Relaxed structures from a DFT study of Rh on Ca's site in CaF2 (Fm-3m)

They can include metastable forms and reference structures, such as a clean host or a free molecule. Learned potentials proposed many of the starting structures, and made any amorphous part.

A periodic cell (Ca38F78Rh, charge -5), relaxed in r2SCAN:
117
Lattice="-8.1575 5.4383 8.1575 -8.1575 -8.1575 5.4383 8.1575 5.4383 8.1575" pbc="T T T"
F -1.499 -1.51 1.47
Ca -2.733 -0.031 2.693
F -4.033 -4.036 4.127
F -4.116 -1.366 4.094
F -1.366 -1.385 4.088
F -4.092 1.336 4.108
F -1.372 1.328 4.153
F 1.347 1.331 4.153
Ca -5.77 -5.538 5.226
Ca -2.749 -2.727 5.427
Ca -0.011 -0.004 5.434
Ca -2.752 2.711 5.449
Ca 2.728 2.719 5.445
Ca -5.451 0.011 5.455
F -6.545 3.815 6.566
F -1.387 -1.355 6.703
F -4.096 -4.086 6.803
F -6.834 -4.014 6.815
F -6.788 -1.355 6.839
F -4.088 -1.369 6.787
F -6.837 1.27 6.816
F -4.091 1.314 6.805
F -1.373 1.36 6.793
F 1.35 1.364 6.795
F -1.341 4.092 6.779
F 1.318 4.095 6.781
F -3.96 3.989 6.891
F 3.941 4.004 6.885
F -6.589 -6.648 7.037
Ca -8.177 -5.489 8.078
Ca -0.013 2.76 8.123
Ca -5.432 -2.784 8.153
Ca -8.171 -0.029 8.203
Ca -2.736 0.005 8.245
Ca -5.47 2.731 8.153
Ca -2.734 5.408 8.193
Ca 2.704 5.41 8.198
F -1.335 -1.409 9.232
F -4.151 -1.432 9.442
F -1.369 1.496 9.39
F 1.344 1.501 9.393
F -9.515 -4.112 9.515
F -6.816 -4.113 9.524
F -4.084 -4.109 9.54
F -9.549 -1.414 9.541
F -6.809 -1.418 9.534
F -9.54 1.256 9.533
F -6.802 1.256 9.531
F -4.149 1.388 9.48
F -1.342 4.119 9.538
F 1.32 4.119 9.544
F -6.68 3.924 9.626
F -4.029 4.048 9.558
F 4.008 4.038 9.551
Ca -8.17 2.71 10.818
Ca -8.172 -2.729 10.857
Ca -2.431 -2.519 10.921
Ca -11.068 -0.066 10.905
Ca -5.275 -0.056 10.914
Ca -0.015 -0.003 10.858
Ca -2.726 2.632 10.874
Ca 2.707 2.621 10.876
Ca -5.456 5.407 10.851
Ca -0.015 5.48 10.893
F -2.557 -0.128 10.98
F -9.542 -1.377 12.227
F -6.804 -1.373 12.226
F -9.533 1.329 12.201
F -6.795 1.327 12.198
F -6.823 4.054 12.248
F -4.076 4.08 12.249
F 1.341 4.195 12.249
F -1.381 6.835 12.24
F 1.352 6.845 12.24
F -12.248 -1.503 12.342
F -4.097 -1.494 12.348
F -4.127 1.409 12.294
F -1.298 1.623 12.255
F 1.317 1.631 12.297
F -1.381 4.186 12.25
F -4.093 6.785 12.256
Rh -0.012 -1.838 12.68
Ca -2.388 -0.103 13.357
Ca -8.172 -0.007 13.533
Ca -5.435 2.713 13.585
Ca -0.012 2.792 13.643
Ca -2.736 5.455 13.611
Ca -0.014 8.253 13.591
F -1.64 9.252 14.72
F -9.5 -1.335 14.95
F -6.854 -1.334 14.945
F -9.542 1.336 14.865
F -6.815 1.337 14.865
F -6.789 4.081 14.865
F -4.09 4.078 14.946
F -12.156 -1.421 15.001
F -4.208 -1.435 15.025
F -4.114 1.367 14.973
F -1.367 1.426 14.951
F -1.391 4.087 14.995
F -1.349 6.711 14.979
F -4.098 6.763 14.954
F -1.614 -1.203 15.19
Ca -8.173 2.682 16.207
Ca -10.927 0.009 16.3
Ca -5.418 0.01 16.305
Ca -2.756 2.654 16.309
Ca -2.711 8.172 16.311
Ca -5.453 5.441 16.399
F -6.892 4.067 17.4
F -9.513 1.353 17.531
F -6.81 1.378 17.534
F -4.059 3.991 17.598
F -4.032 6.817 17.628
F -4.079 1.31 17.693
Ca -5.784 2.94 19.091
F -5.623 5.323 19.14

A periodic cell (Ca38F78Rh, charge -4, atomic moments summing to 0.8 μB), relaxed in r2SCAN:
117
Lattice="-8.1575 5.4383 8.1575 -8.1575 -8.1575 5.4383 8.1575 5.4383 8.1575" pbc="T T T"
Rh 0.734 0.536 0.813
F -1.563 -1.533 1.509
Ca -2.654 0.026 2.712
F -4.074 -4.062 4.067
F -4.082 -1.33 4.097
F -4.091 1.371 4.081
F -1.364 -1.376 4.154
F -1.367 1.305 4.252
F 1.331 1.302 4.33
Ca -2.735 -2.712 5.422
Ca -2.702 2.71 5.424
Ca 2.731 2.73 5.355
Ca -5.435 0.024 5.463
Ca -0.008 -0.029 5.487
Ca -5.546 -5.587 5.626
F -6.651 3.925 6.615
F -4.002 -3.985 6.752
F -6.9 -3.939 6.758
F -1.39 -1.366 6.83
F -6.786 -1.328 6.819
F -4.095 -1.342 6.814
F -6.804 1.322 6.814
F -4.074 1.365 6.807
F -3.995 4.059 6.788
F -1.332 4.055 6.815
F 1.336 4.064 6.839
F 4.012 4.086 6.832
F -1.371 1.352 6.881
F 1.355 1.358 6.901
Ca -7.995 -5.589 8.114
F -5.478 -5.486 8.131
Ca -5.46 -2.875 8.167
Ca -8.148 -0.001 8.183
Ca -2.75 -0.009 8.19
Ca 0.006 2.707 8.194
Ca -5.45 2.792 8.151
Ca -2.691 5.419 8.162
Ca 2.686 5.427 8.164
F -9.544 -4.076 9.533
F -9.533 -1.378 9.544
F -6.807 -1.377 9.526
F -4.103 -1.352 9.524
F -1.369 -1.347 9.494
F -9.52 1.294 9.525
F -6.805 1.304 9.519
F -4.091 1.362 9.525
F -1.382 1.375 9.54
F 1.357 1.376 9.55
F -3.995 4.061 9.507
F -1.325 4.083 9.543
F 3.998 4.087 9.535
F -6.855 -4.008 9.642
F -3.999 -3.985 9.621
F 1.331 4.089 9.554
F -6.631 3.885 9.671
Ca -5.508 5.63 10.839
Ca -8.181 -2.727 10.888
Ca -10.905 0.006 10.903
Ca -5.452 -0.01 10.868
Ca -0.007 0.025 10.942
Ca 2.714 2.72 10.923
Ca -8.165 2.793 10.857
Ca -2.75 2.753 10.887
Ca -0.011 5.486 10.898
Ca -2.668 -2.686 10.952
F -1.493 -1.186 12.146
F -12.089 -1.411 12.237
F -9.472 -1.354 12.247
F -6.819 -1.361 12.242
F -4.14 -1.355 12.246
F -6.806 1.349 12.226
F -9.517 1.361 12.235
F -4.107 1.363 12.232
F -1.396 1.464 12.221
F 1.292 1.537 12.244
F -1.37 4.143 12.245
F 1.359 4.178 12.247
F -1.346 6.829 12.25
F 1.361 6.838 12.25
F -6.815 4.052 12.314
F -4.065 4.069 12.27
F -3.972 6.763 12.361
Ca -8.169 0.016 13.597
Ca -2.701 0.034 13.612
Ca -5.445 2.74 13.576
Ca -0.022 2.778 13.599
Ca -2.718 5.446 13.638
Ca -0.019 8.205 13.628
F -1.495 9.398 14.847
F -12.034 -1.417 14.928
F -4.223 -1.379 14.929
F -9.516 1.357 14.933
F -6.806 1.362 14.924
F -1.426 1.552 14.883
F -9.47 -1.341 14.972
F -6.837 -1.344 14.962
F -4.127 1.379 14.962
F -6.793 4.065 14.958
F -4.085 4.076 14.979
F -1.368 4.139 14.997
F -4.094 6.795 14.997
F -1.355 6.773 14.982
F -1.812 -0.895 15.38
Ca -11.004 0.021 16.334
Ca -5.438 0.007 16.317
Ca -8.18 2.709 16.305
Ca -2.718 2.697 16.331
Ca -5.45 5.436 16.349
Ca -2.718 8.185 16.319
F -9.511 1.376 17.627
F -6.808 1.375 17.601
F -6.85 4.064 17.56
F -4.095 1.363 17.683
F -4.082 4.081 17.672
F -4.091 6.804 17.69
Ca -5.449 2.742 19.097
F -6.413 4.503 19.982

A periodic cell (Ca38F78Rh, charge -3), relaxed in r2SCAN:
117
Lattice="-8.1575 5.4383 8.1575 -8.1575 -8.1575 5.4383 8.1575 5.4383 8.1575" pbc="T T T"
Rh 0.256 0.269 1.214
F -1.656 -1.648 1.547
Ca -2.619 0.009 2.698
F -4.106 -4.097 4.084
F -4.081 -1.349 4.087
F -4.083 1.358 4.077
F -1.374 -1.372 4.178
F -1.387 1.37 4.158
F 1.329 1.33 4.377
Ca -2.741 -2.73 5.418
Ca -5.439 0 5.448
Ca -2.707 2.71 5.437
Ca 2.725 2.739 5.419
Ca -0.03 -0.027 5.468
Ca -5.557 -5.553 5.598
F -6.661 3.935 6.65
F -6.912 -3.972 6.741
F -4.036 -4.03 6.748
F -6.794 -1.356 6.806
F -4.097 -1.361 6.805
F -1.392 -1.383 6.829
F -6.806 1.308 6.802
F -4.074 1.345 6.793
F -1.374 1.344 6.844
F -4.009 4.067 6.785
F -1.33 4.052 6.809
F 1.337 4.076 6.844
F 4.017 4.087 6.823
F 1.347 1.349 6.921
F -5.618 -5.621 8.003
Ca -5.457 -2.832 8.149
Ca -5.434 2.746 8.124
Ca -2.693 5.409 8.149
Ca -7.987 -5.536 8.194
Ca -8.148 -0.016 8.171
Ca -2.737 -0.022 8.181
Ca 0.003 2.697 8.195
Ca 2.704 5.435 8.179
F -9.522 -4.09 9.532
F -9.532 -1.398 9.536
F -6.805 -1.361 9.521
F -4.103 -1.366 9.518
F -1.361 -1.37 9.483
F -9.508 1.255 9.505
F -4.087 1.344 9.514
F -6.8 1.372 9.51
F -1.38 1.355 9.535
F -6.624 4.041 9.535
F -4.022 4.047 9.497
F -1.339 4.077 9.535
F 3.972 4.092 9.521
F -6.826 -4 9.626
F -4.036 -4.035 9.57
F 1.356 1.355 9.571
F 1.318 4.082 9.551
Ca -8.151 2.828 10.85
Ca -8.177 -2.72 10.895
Ca -2.686 -2.711 10.932
Ca -10.9 0.004 10.896
Ca -5.459 -0.002 10.864
Ca -0.003 -0.024 10.936
Ca -2.748 2.745 10.873
Ca 2.714 2.715 10.912
Ca -0.011 5.471 10.889
Ca -5.536 5.613 10.911
F -1.509 -1.208 12.119
F -12.176 -1.393 12.241
F -9.504 -1.354 12.242
F -6.823 -1.356 12.245
F -4.156 -1.352 12.25
F -9.521 1.369 12.223
F -6.806 1.355 12.225
F -4.1 1.364 12.223
F -1.383 1.445 12.232
F -1.374 4.124 12.235
F 1.352 4.123 12.244
F -1.356 6.81 12.234
F 1.367 6.811 12.241
F 1.325 1.432 12.265
F -6.783 4.051 12.303
F -4.077 4.077 12.254
F -4.003 6.777 12.344
Ca -8.174 0.017 13.585
Ca -2.706 0.019 13.575
Ca -5.44 2.727 13.586
Ca -0.036 2.753 13.594
Ca -2.721 5.431 13.619
Ca -0.018 8.197 13.622
F -12.121 -1.461 14.892
F -9.529 1.346 14.93
F -6.807 1.353 14.926
F -1.408 1.425 14.943
F -1.5 9.381 14.85
F -9.49 -1.351 14.959
F -4.081 -1.351 14.957
F -6.801 -1.345 14.959
F -1.413 -1.177 14.989
F -4.106 1.365 14.955
F -6.806 4.061 14.963
F -4.087 4.069 14.976
F -1.372 4.088 14.979
F -1.354 6.743 14.961
F -4.105 6.777 14.982
Ca -10.985 -0.014 16.309
Ca -5.434 0.001 16.316
Ca -8.178 2.7 16.308
Ca -2.715 2.692 16.329
Ca -5.459 5.424 16.344
Ca -2.741 8.144 16.296
F -9.529 1.359 17.619
F -6.808 1.361 17.606
F -6.826 4.062 17.622
F -4.086 1.348 17.679
F -4.085 4.071 17.674
F -4.099 6.792 17.69
Ca -5.471 2.727 19.074
F -6.635 4.245 20.229

A periodic cell (Ca19F40Rh, charge -3), relaxed in r2SCAN with forces of up to 0.15 eV/Å left:
60
Lattice="-2.7192 5.4383 8.1575 8.1575 5.4383 2.7192 -8.1575 5.4383 -2.7192" pbc="T T T"
F -5.842 7.748 -0.445
Ca -2.741 2.727 -0.068
Ca -5.555 5.551 -0.014
Ca -2.81 8.147 -0.048
F -1.351 6.658 1.201
Rh 0.072 10.965 1.237
F -1.385 4.036 1.291
F -4.097 4.094 1.296
F 1.231 4.224 1.295
F -4.066 6.769 1.337
F 1.307 6.875 1.323
F -4.241 9.645 1.274
F 3.995 6.805 1.362
F 1.5 9.465 1.35
F -6.817 6.774 1.613
F -2.089 8.816 1.962
Ca -2.686 5.443 2.628
Ca -5.385 8.184 2.642
Ca 0.091 2.61 2.712
Ca 2.613 5.445 2.664
Ca -0.059 8.296 2.683
Ca -2.6 10.841 2.699
F -9.369 9.402 3.917
F -1.386 4.09 3.987
F -4.055 6.776 4.007
F -1.359 6.783 3.996
F 1.326 6.832 4.042
F 4.041 6.825 4.034
F -6.718 9.519 4.034
F -4.036 9.499 4.048
F -4.04 12.243 4.017
F 1.282 4.118 4.097
F 6.684 6.903 4.064
F 1.394 9.498 4.128
F -1.376 12.267 4.145
F -1.335 9.527 4.282
Ca -0.034 5.453 5.422
Ca -2.693 8.101 5.445
Ca 2.738 8.152 5.4
Ca -5.37 10.857 5.361
Ca -2.706 13.65 5.44
Ca 0.011 10.858 5.474
F -4.22 6.93 6.646
F 1.424 6.784 6.746
F -1.211 6.916 6.675
F -6.754 9.523 6.73
F -4.048 9.545 6.742
F 4.087 9.531 6.731
F -6.65 12.148 6.658
F -4.024 12.214 6.704
F 1.379 9.484 6.814
F -1.329 12.207 6.803
F -1.336 9.521 6.861
F 1.404 12.239 6.875
Ca -2.732 10.884 8.094
Ca 0.012 13.623 8.102
Ca -0.029 8.119 8.22
Ca 2.757 10.876 8.183
F 3.947 9.388 9.426
F 1.317 9.582 9.458

A periodic cell (Ca19F40Rh, charge -2, atomic moments summing to 1 μB), relaxed in r2SCAN with forces of up to 0.16 eV/Å left:
60
Lattice="-2.7192 5.4383 8.1575 8.1575 5.4383 2.7192 -8.1575 5.4383 -2.7192" pbc="T T T"
Rh -7.419 6.084 -2.243
Ca -2.757 2.752 -0.071
Ca -5.542 5.444 -0.044
Ca -2.709 8.196 -0.041
F -4.101 4.1 1.296
F -1.362 4.145 1.285
F 1.334 6.741 1.336
F -4.066 6.81 1.298
F -1.341 6.788 1.305
F -4.143 9.55 1.324
F 1.343 4.002 1.364
F -6.702 6.894 1.425
F 1.549 9.336 1.36
F -1.547 9.375 1.429
F 0.17 11.101 2.463
Ca -2.708 5.454 2.644
Ca -0.007 8.272 2.648
Ca -0.049 2.606 2.691
Ca 2.668 5.44 2.695
Ca -5.39 8.201 2.699
Ca -2.623 10.902 2.676
F -9.364 9.383 3.905
F -1.382 4.093 3.975
F -4.061 6.808 4.003
F -1.368 6.816 4.015
F 1.304 6.817 4.045
F 3.962 6.79 4.039
F -6.719 9.54 4.039
F 1.317 4.085 4.051
F -4.036 9.549 4.05
F -1.364 9.508 4.14
F 1.4 9.49 4.137
F -4.076 12.26 4.053
F 6.487 7.067 4.183
F -1.403 12.28 4.194
Ca -0.024 5.423 5.39
Ca -2.729 8.143 5.423
Ca 2.73 8.154 5.411
Ca -5.425 10.908 5.408
Ca 0.024 10.893 5.375
Ca -2.731 13.653 5.453
F -1.351 6.785 6.683
F -4.196 6.933 6.672
F 4.081 9.545 6.718
F -6.751 9.563 6.735
F -4.054 9.568 6.742
F 1.365 6.803 6.756
F -1.336 9.496 6.791
F 1.371 9.524 6.795
F -4.065 12.222 6.772
F -1.336 12.172 6.809
F 1.399 12.236 6.779
F -6.8 12.266 6.778
Ca -0.009 8.133 8.126
Ca -2.706 10.861 8.135
Ca 0.022 13.59 8.084
Ca 2.75 10.887 8.168
F 3.97 9.44 9.39
F 1.299 9.536 9.489
F 1.3 12.237 9.49

A periodic cell (Ca38F78Rh, charge +2, atomic moments summing to 1 μB), relaxed in r2SCAN:
117
Lattice="-8.1575 5.4383 8.1575 -8.1575 -8.1575 5.4383 8.1575 5.4383 8.1575" pbc="T T T"
Ca -2.757 -0.002 2.758
F -1.358 -1.359 3.986
F -1.361 1.378 3.955
F 1.377 1.38 3.977
F -4.074 -4.074 4.083
F -4.08 -1.359 4.071
F -4.075 1.355 4.077
Ca -5.396 -5.391 5.445
Ca -2.708 -2.715 5.444
Ca -5.441 -0.009 5.438
Ca 0.013 0.006 5.412
Ca -2.727 2.731 5.427
Ca 2.736 2.736 5.425
F -6.944 -7.075 6.644
F -1.345 -1.349 6.747
F -1.35 1.372 6.725
F 1.369 1.367 6.743
F -6.794 -4.157 6.794
F -4.079 -4.069 6.795
F -6.81 -1.358 6.797
F -4.079 -1.358 6.783
F -6.786 1.436 6.797
F -4.08 1.367 6.788
F -4.164 4.075 6.788
F -1.391 4.095 6.789
F 1.396 4.093 6.785
F 4.185 4.081 6.786
F -6.947 4.223 7.088
Ca -2.717 0.015 8.112
Ca 0.008 2.739 8.12
Ca -8.153 -5.377 8.196
Ca -5.44 -2.697 8.157
Ca -8.152 0.023 8.165
Ca -5.391 2.678 8.203
Rh -8.135 5.423 8.176
F -9.232 4.237 9.37
F -9.514 -4.056 9.513
F -6.805 -4.06 9.515
F -4.084 -4.056 9.505
F -9.521 -1.309 9.518
F -6.808 -1.343 9.514
F -4.092 -1.329 9.497
F -1.37 -1.344 9.459
F -6.796 1.372 9.534
F -4.067 1.358 9.518
F -1.371 1.383 9.469
F 1.346 1.371 9.485
F -9.522 1.461 9.536
F -6.783 4.072 9.541
F -4.077 4.084 9.524
F -1.35 4.09 9.498
F 1.403 4.082 9.505
F 4.18 4.076 9.519
Ca -2.76 -2.645 10.829
Ca -0.065 0.049 10.815
Ca -8.165 -2.69 10.889
Ca -10.875 0.018 10.882
Ca -5.453 0.005 10.881
Ca -8.109 2.679 10.939
Ca -2.706 2.736 10.867
Ca 2.713 2.705 10.869
Ca -5.388 5.402 10.926
Ca 0.01 5.425 10.861
F -1.432 -1.276 12.15
F -9.569 -1.35 12.247
F -12.35 -1.35 12.235
F -4.115 -1.347 12.226
F 1.364 1.253 12.218
F -4.09 1.382 12.221
F -1.358 1.399 12.216
F 1.365 4.035 12.233
F -1.348 4.093 12.237
F -1.344 6.802 12.239
F 1.365 6.786 12.233
F -6.822 -1.353 12.251
F -9.506 1.359 12.265
F -6.789 1.355 12.278
F -6.78 4.078 12.255
F -4.062 4.075 12.253
F -4.066 6.798 12.251
F 1.054 -1.539 12.405
Ca -2.756 0.05 13.525
Ca -10.896 -2.713 13.602
Ca -5.418 -2.711 13.587
Ca -8.163 -0.006 13.63
Ca -5.435 2.72 13.631
Ca -0.004 2.712 13.585
Ca -2.711 5.437 13.599
Ca 0.011 8.112 13.553
F -1.179 -1.524 14.638
F -1.364 1.282 14.95
F -4.073 1.365 14.95
F -9.545 -1.358 14.968
F -6.758 -1.362 14.959
F -12.32 -1.344 14.971
F -3.972 -1.347 14.955
F -9.52 1.367 15.011
F -6.799 1.36 15.017
F -6.807 4.084 14.99
F -4.074 4.091 14.966
F -1.344 4.091 14.956
F -4.072 6.805 14.962
F -1.356 6.902 14.96
F -1.183 9.831 15.133
Ca -10.882 0.007 16.335
Ca -5.418 -0.002 16.313
Ca -8.162 2.728 16.333
Ca -2.712 2.736 16.306
Ca -5.448 5.445 16.309
Ca -2.758 8.123 16.317
F -4.074 1.371 17.667
F -4.075 4.083 17.677
F -4.083 6.8 17.671
F -6.786 1.35 17.779
F -9.523 1.361 17.789
F -6.796 4.089 17.772
Ca -5.396 2.724 18.988

A periodic cell (Ca19F40Rh, charge -5), relaxed in r2SCAN with forces of up to 0.19 eV/Å left:
60
Lattice="-2.7192 5.4383 8.1575 8.1575 5.4383 2.7192 -8.1575 5.4383 -2.7192" pbc="T T T"
F -6.468 6.97 -1.228
Ca -5.385 5.428 -0.07
Ca -2.597 8.409 0.097
Ca -2.62 2.39 0.163
Rh -0.854 10.997 0.78
F -1.274 4.089 1.131
F -4.08 4.092 1.229
F -1.252 6.738 1.188
F -4.04 6.754 1.228
F -4.311 9.519 1.195
F 1.318 4.071 1.338
F 1.324 6.799 1.335
F 3.973 6.756 1.328
F -6.7 6.776 1.409
F 1.655 9.343 1.478
F -2.408 8.523 2.411
Ca -2.624 5.394 2.548
Ca -0.169 2.431 2.552
Ca -5.311 8.161 2.647
Ca -0.11 8.378 2.616
Ca -2.649 10.886 2.639
Ca 2.588 5.421 2.664
F -4.015 6.722 3.91
F -9.349 9.362 3.886
F -1.285 4.155 3.984
F -1.312 6.731 3.976
F 3.832 6.688 4.008
F 1.307 4.048 4.085
F 1.284 6.853 4.052
F -6.722 9.533 4.057
F -4.123 9.524 4.065
F 1.454 9.529 4.13
F -4.132 12.215 4.14
F -1.205 9.559 4.301
F -1.22 12.175 4.297
F 5.612 7.908 5.255
Ca -2.659 8.139 5.273
Ca -2.652 13.624 5.261
Ca -0.003 5.44 5.403
Ca 2.871 8.143 5.388
Ca -5.323 10.865 5.468
Ca 0.145 10.877 5.481
F -4.304 7.148 6.404
F -1.207 6.947 6.599
F -3.823 9.629 6.643
F -6.61 9.493 6.749
F 4.106 9.61 6.677
F -3.898 12.24 6.742
F -6.603 12.262 6.74
F 1.432 6.774 6.76
F 1.488 9.489 6.8
F 1.486 12.26 6.81
F -1.176 9.56 6.866
F -1.194 12.194 6.856
Ca 0.053 8.112 8.121
Ca -2.629 10.878 8.073
Ca 0.056 13.635 8.131
Ca 2.799 10.884 8.214
F 3.984 9.304 9.199
F 1.292 9.54 9.442

A periodic cell (Ca19F40Rh, charge -5), relaxed in r2SCAN:
60
Lattice="-2.7192 5.4383 8.1575 8.1575 5.4383 2.7192 -8.1575 5.4383 -2.7192" pbc="T T T"
F -6.585 6.97 -1.226
Ca -5.398 5.448 -0.051
Ca -2.612 2.56 0.037
Ca -2.68 8.424 0.077
Rh -0.954 10.449 0.511
F -1.333 6.768 1.108
F -4.032 4.096 1.245
F -1.298 4.181 1.235
F 3.849 4.169 1.345
F -4.119 6.775 1.26
F -4.356 9.613 1.305
F 1.291 4.098 1.372
F -6.703 6.801 1.418
F 1.279 6.835 1.4
F 1.67 9.395 1.48
Ca -0.207 8.438 2.452
Ca -2.678 10.804 2.523
Ca -2.644 5.557 2.577
F -2.616 8.348 2.568
Ca -0.031 2.64 2.713
Ca 2.584 5.51 2.694
Ca -5.29 8.16 2.728
F -9.331 9.351 3.86
F -1.343 4.183 3.963
F -4.054 6.708 4.028
F -1.243 6.778 3.994
F 3.883 6.834 3.956
F -4.041 12.237 3.982
F 1.272 4.043 4.086
F 1.338 6.827 4.147
F -6.713 9.575 4.063
F -4.118 9.571 4.144
F 1.42 9.554 4.119
F -1.26 9.688 4.204
F -1.15 12.346 4.385
F 6.033 7.551 4.914
Ca -2.632 8.17 5.271
Ca -2.715 13.659 5.338
Ca 0.003 5.457 5.428
Ca 2.795 8.189 5.404
Ca -5.32 10.939 5.459
Ca 0.134 10.904 5.503
F -4.145 7.045 6.509
F -1.215 6.931 6.644
F 4.187 9.601 6.588
F -3.746 12.064 6.616
F 1.442 6.814 6.81
F -6.603 9.518 6.753
F -3.937 9.514 6.772
F -1.241 9.518 6.819
F 1.452 9.534 6.814
F -6.674 12.233 6.782
F 1.504 12.283 6.834
F -1.126 12.142 6.96
Ca -2.628 10.868 8.108
Ca 0.054 13.666 8.135
Ca 0.046 8.126 8.151
Ca 2.783 10.855 8.314
F 3.386 8.772 8.77
F 1.284 12.265 9.479

A periodic cell (Ca38F78Rh, charge -5), relaxed in r2SCAN:
117
Lattice="-8.1575 5.4383 8.1575 -8.1575 -8.1575 5.4383 8.1575 5.4383 8.1575" pbc="T T T"
Rh -0.937 0.002 0.842
F -2.616 -2.526 2.582
Ca -2.741 -0.012 2.712
F -4.095 -4.166 4.089
F -4.219 -1.369 4.206
F -4.223 1.342 4.198
F 1.375 1.324 4.166
F -1.313 -1.318 4.31
F -1.32 1.295 4.325
Ca -2.721 -2.731 5.306
Ca -2.733 2.704 5.329
Ca -5.464 -5.467 5.421
Ca 2.726 2.703 5.414
Ca -5.476 -0.009 5.468
Ca 0.04 -0.015 5.499
F -6.662 3.944 6.634
F -6.753 -4.001 6.734
F -4.054 -4.083 6.774
F -6.797 -1.366 6.789
F -4.076 -1.386 6.825
F -1.363 -1.384 6.845
F -6.778 1.32 6.778
F -4.056 1.333 6.817
F 1.382 1.354 6.844
F 1.29 4.044 6.767
F -4.021 4.065 6.777
F -1.355 4.055 6.781
F 3.948 4.092 6.771
F -1.358 1.344 6.877
F -6.558 -6.59 6.972
Ca -8.382 -5.775 8.048
Ca -5.44 -2.775 8.143
Ca -8.152 -0.028 8.12
Ca -5.453 2.724 8.129
Ca -2.716 -0.034 8.165
Ca -0.019 2.696 8.165
F -9.431 1.359 9.34
F -1.327 -1.385 9.449
F -6.765 1.252 9.446
F -6.757 -4.102 9.511
F -4.049 -4.092 9.497
F -9.452 -4.045 9.546
F -9.509 -1.364 9.477
F -6.781 -1.412 9.489
F -4.078 -1.378 9.517
F -1.37 1.348 9.503
F -4.06 1.354 9.5
F 1.361 1.359 9.505
F -3.996 4.086 9.481
F -1.37 4.075 9.5
F 1.242 4.07 9.505
F 3.782 4.128 9.464
F -6.561 3.858 9.658
Ca -8.156 -2.741 10.821
Ca -10.835 0.122 10.782
Ca -8.376 3.027 10.75
Ca -5.502 5.424 10.834
Ca -5.44 0.024 10.857
Ca 0.013 0.001 10.887
Ca -2.72 2.703 10.88
Ca 2.808 2.708 10.869
Ca -0.023 5.452 10.855
Ca -2.703 -2.718 10.955
F -1.567 -1.092 11.976
F -1.263 1.504 12.135
F -12.168 -1.369 12.185
F -9.506 -1.374 12.177
F -6.856 -1.363 12.179
F -4.204 -1.375 12.218
F -9.451 1.299 12.226
F -6.77 1.345 12.207
F -4.053 1.35 12.193
F 1.404 1.418 12.206
F -4.078 4.083 12.205
F -1.381 4.144 12.223
F 1.322 4.11 12.202
F -4.078 6.794 12.187
F -1.387 6.82 12.16
F 1.315 6.799 12.202
F -6.795 4.078 12.29
Ca -10.864 -2.722 13.541
Ca -5.544 -2.723 13.541
Ca -8.151 0.015 13.54
Ca -5.436 2.691 13.52
Ca 0.024 2.71 13.552
Ca -2.723 5.451 13.594
Ca 0.007 8.164 13.585
Ca -2.674 -0.342 13.805
F -1.594 9.216 14.661
F -1.249 1.311 14.794
F -1.252 6.627 14.825
F -12.155 -1.379 14.902
F -9.525 -1.357 14.898
F -6.909 -1.35 14.925
F -4.374 -1.428 14.921
F -6.811 1.346 14.912
F -9.521 1.354 14.886
F -4.159 1.397 14.87
F -1.369 3.979 14.937
F -4.06 4.055 14.914
F -4.072 6.787 14.902
F -6.759 4.047 14.953
F -2.633 -0.169 16.204
Ca -2.682 2.521 16.246
Ca -10.877 0.007 16.27
Ca -5.36 0.001 16.31
Ca -8.151 2.702 16.278
Ca -5.388 5.412 16.287
Ca -2.668 8.493 16.521
F -9.499 1.37 17.556
F -6.796 1.366 17.59
F -6.787 4.078 17.604
F -4.033 4.059 17.623
F -4.142 6.744 17.596
F -4.129 1.416 17.71
Ca -5.467 2.741 19.053
F -6.674 4.215 20.25
